B1 potassium iodide was studied in r2SCAN+D3(BJ), where its atomic volume equals 43.2 Å³/atom. In experiments on it, the volume is 44.09 Å³/atom (diffraction).